* VCo in Pm-3m: HSEsol volume 12 Å³ per atom
* Fe2Pd8Sb (iron palladium antimonide) in C2/m, #12, (1 0 0) face, 20.0 Å thick layer: HSE (remark: doubtful: it includes the strain energy of another functional's geometry) surface energy 1.6 J/m²
* BaSr2Pd2 in Cmc21: PET-MAD-S 1.6 (machine-learned potential) lowest optical phonon at the zone centre (negative if imaginary) 34.57 cm⁻¹
* SrZn3 in C2/m: r²SCAN+rVV10 volume 20 Å³ per atom
* InGaN2 in Amm2, neutral N vacancy (site 3 of 5), 32-atom cell: r²SCAN calculated widest gap near the Fermi level 1.563 eV, calculated gap between filled and empty levels 0.000 eV [experimental value: In0.5Ga0.5N (alloy, wurtzite, P63mc): band gap 1.75 eV (film, 295 K, optical absorption)]
* intermetallic Y3Pd2In3 in P31m, #157, Y_In^0, 24-atom simulation cell: HSE density of states within about 0.4 eV of the Fermi level 0.472 states/eV per atom
* YZnGa2 in P4/mmm, neutral Y interstitial, 32-atom cell, from the pure elements: BEEF-vdW (remark: doubtful: it includes the strain energy of another functional's geometry) formation energy 0.6 eV
* A15 V3Al, Re_Al, with 12.5% rhenium: GGA-PBEsol density of states within about 0.4 eV of the Fermi level 1.325 states/eV per atom
* LaSc2O4 (lanthanum scandium oxide) in I4_1/amd, #141, Mo_Sc, 1 in every 8 substituted: HISS density of states within about 0.4 eV of the Fermi level 0.002 states/eV per atom, net spin moment of the cell 1 μB, largest spin moment on one atom 1.165 μB
* intermetallic AuGa2 in I4/mmm, #139, Cd_Ga, doped at 1 in 16, biaxially strained by -1% in the (001) plane: vdW-DF-C09 (remark: doubtful: it includes the strain energy of another functional's geometry) substitution energy 0.3 eV
* TiCoAgAl in P4mm, neutral Ag vacancy, 32-atom cell, from the pure elements: GGA-PBEsol (remark: doubtful: the cells may be in different spin or electronic states, so their differences needn't come from the stated change) formation energy 1.1 eV
* UWB4 in Cmmm, Sr substituting for U, 1 in 4: HSE (remark: doubtful) net spin moment of the cell 5.502 μB
* delafossite ScCuO2 in R-3m, (11-20) surface, 9.6 Å film: HISS electron affinity 1.3 eV
* orthorhombic perovskite LaScO3, Hf_Sc, 1 in every 8 substituted: rMS-RPBEl (remark: doubtful: it includes the strain energy of another functional's geometry) substitution energy 1.7 eV
* Y4SeS2 in R-3m, #166: r²SCAN lattice constant a 3.907 Å, lattice constant c 38.45 Å, density 4.887 g/cm³, mean distance to the nearest neighbour 2.754 Å, shortest distance between two atoms 2.710 Å
* intermetallic LaNi3Zn2, (110) surface slab, around 12 Å in thickness, indices relative to the ordered structure's axes, outermost Ni exchanged for Cu: GGA-PBEsol density of states within about 0.2 eV of the Fermi level 0.493 states/eV per atom
* WAlC2 (tungsten aluminum carbide) in P3m1, #156, Si_C (next to 1 Al and 3 W), 1 in every 18 substituted: rMS-RPBEl density of states within about 0.4 eV of the Fermi level 0.314 states/eV per atom
* BaNb2O6 in Pbam, Pb substituting for Nb, 25% Pb: r²SCAN (remark: doubtful) net spin moment of the cell 1 μB
* LiBa2AlS4 (lithium barium aluminum sulfide) in P2_1/m, #11: HSE03 calculated band gap 3.0 eV
* orthorhombic LuGaO3(1 0 0), 11.0 Å thick layer: HSE calculated band gap 4.2 eV
* Ca2MgO3 (calcium magnesium oxide) in Immm, #71, (1 0 0) face, 9.7 Å thick layer: MS-PBEl (remark: doubtful: it includes the strain energy of another functional's geometry) surface energy 1.6 J/m²
* NaLiB2C2 in Pmm2: PET-OMAD-S (machine-learned potential) bulk modulus 137 GPa
* hexagonal beta-CuCNS, B at the Cu position, 1 in every 8 substituted: r²SCAN+rVV10 net spin moment of the cell 2 μB, largest spin moment on one atom 0.202 μB
* NbPd5Ag2 in I4/mmm, In substituting for Pd (next to 4 Ag, 2 Nb and 6 Pd), 1 in 20: r²SCAN+D3(BJ)-ATM density of states within about 0.4 eV of the Fermi level 0.456 states/eV per atom